Computed values

HfPtSe6Zr in P3m1, +1% biaxial strain in the (0001) plane, other dimensions held | sX-LDA | computed energy band gap: 0.15 eV
Al2GaV3Zn6 in C2/m, at 4 GPa | BEEF-vdW | computed energy band gap: 0.00 eV
Ca2MgAu in Cmmm | HSE06 | computed energy band gap: 0.00 eV
AlMgZr2 in I4/mmm | HSE06 | computed energy band gap: 0.00 eV
tetradymite (Bi2Te2S) in R-3m, +2.25% shear strain between [1-100] and [0001] | LDA (remark: doubtful: the gap is so narrow that the bands may be crossed or inverted) | computed energy band gap: 0.04 eV; vs experiment: unstrained Bi2Te2S (R-3m): band gap 0.22 eV (polycrystal, from the Seebeck coefficient against temperature)
InGaTe3 in P21/m | HSE06+D3(BJ) | computed energy band gap: 0.48 eV
In2S3 in R-3c | HSE06 | computed energy band gap: 1.42 eV; vs experiment: In2S3 (β, I41/amd): band gap 2.0 eV (direct)
AgAl2CuSe4 in I-42m | GW (G0W0 from HSE06) | computed energy band gap: 1.97 eV
YFI2 in P63/mmc | HSE06+D3 | computed energy band gap: 3.61 eV
ClKO2 in Cmcm | HSE06 | computed energy band gap: 3.96 eV
Cu3V2 in I4/mmm, on the lattice of V2Co3 | r²SCAN | computed energy band gap: 0.00 eV
Cs4SSe in R-3m | HSE06 | computed energy band gap: 2.86 eV